DFT results

We ran r2SCAN meta-GGA on CsZnCdBO3Cl2 in R3 (at 0.5 GPa) and found that its volume is 24.6 Å³/atom.
When Pt3Ni3Ge4 in Cm (at 10 gigapascals) is calculated with r2SCAN meta-GGA, the DOS near EF (about ±0.2 eV) is 0.387 states/eV per atom.
When CsMnI3 in Pm-3m is calculated with DFT (PBEsol), the hole eff. mass (directional harmonic avg.) is 0.498 m_e and the largest local spin magnetic moment μ_spin is 4.097 Bohr magnetons. Measurements on CsMnI3 (P63/mmc) find an ordered moment of 3.7 μB (powder, for Mn, neutron diffraction).
When Ta6WMo in Pmmm is calculated with MACE-MPA-0 (machine-learned potential), the volume is 17.7 Å³/atom.
We ran r²SCANh on LiLuO2 in I41/amd and found that its calculated energy band gap is 5.56 eV.
When Pd2NiSn4 in R-3m is calculated with HSEsol, the DOS near EF (about ±0.2 eV) is 0.294 states/eV per atom.
We ran SevenNet-l3i5 (machine-learned potential) on Hf2Mo3Fe in R-3m and found that its VRH shear modulus G is 26.49 GPa, its polycrystalline Young's modulus (Hill) is 75.73 GPa, its elastic stiffness coefficient c11 is 238.7 GPa, its elastic stiffness coefficient c12 is 176.5 GPa, its elastic stiffness coefficient c13 is 150.5 GPa and its elastic stiffness coefficient c33 is 200.1 GPa.
When MgPd5Al4 in P4/mmm (-3% biaxial strain parallel to (100)) is calculated with OFR2, the calculated energy band gap is 0.00 eV.